Calculated properties

| Formula | Space group | Method | Result | experiment |
|---|---|---|---|---|
| Sc2B | P42/mnm | r²SCAN | net moment 0.33 μB per atom | - |
| Fe2O3 | P-6m2 | HSE | volume 16.3 Å³ per atom | Fe2O3 (R-3c): volume = 10.04 Å³/atom (diffraction) |
| RhOSe | Iba2 | r²SCAN+rVV10 | volume 14.4 Å³ per atom | - |
| ScZr3N5 | C2/m | r²SCAN+rVV10 | theoretical band gap 0.34 eV | - |
| SrY2NiO5 | Pnma | PET-OMat, harmonic, on a structure that the potential relaxed and DFT didn't | lowest optical phonon at Γ (negative if imaginary) by a learned potential 67 cm⁻¹; highest phonon at Γ without the LO shift by a learned potential 609 cm⁻¹; lowest phonon among the waves that double the cell (negative if imaginary) by a learned potential 42 cm⁻¹; most imaginary phonon (negative, or 0 if there is none) by a learned potential 0 cm⁻¹; top of the phonon spectrum by a learned potential 615 cm⁻¹; mean phonon frequency by a learned potential 282 cm⁻¹ | - |
| FeTa3O6F6 | R-3 | r²SCAN+U+rVV10 | density 6.19 g/cm³ | - |
| InMo3N5 | P4/mmm | r²SCAN | largest atomic moment 0.61 μB; magnetisation 0.00 T; size of the spin polarisation at Fermi level 0.00 %; lead of parallel spins over the best other order -34 meV per magnetic atom | - |
| BiGeS4 | P2/c | r²SCAN+rVV10 | net moment 0.00 μB per atom | - |
| norbergite-type Al3BO6 | - | r²SCAN | energy of formation -3.13 eV per atom | - |
| GaC | P-3m1 | r²SCAN+rVV10 | volume 12.3 Å³ per atom | - |
| ordered NiSe0.5S0.5 | Pmmn | r²SCAN+rVV10 | volume 14.9 Å³ per atom | - |
| AgGa2ZrO6 | P2/m | r²SCAN | largest atomic moment 0.38 μB; magnetisation 0.00 T; lead of parallel spins over the best other order -47 meV per magnetic atom | - |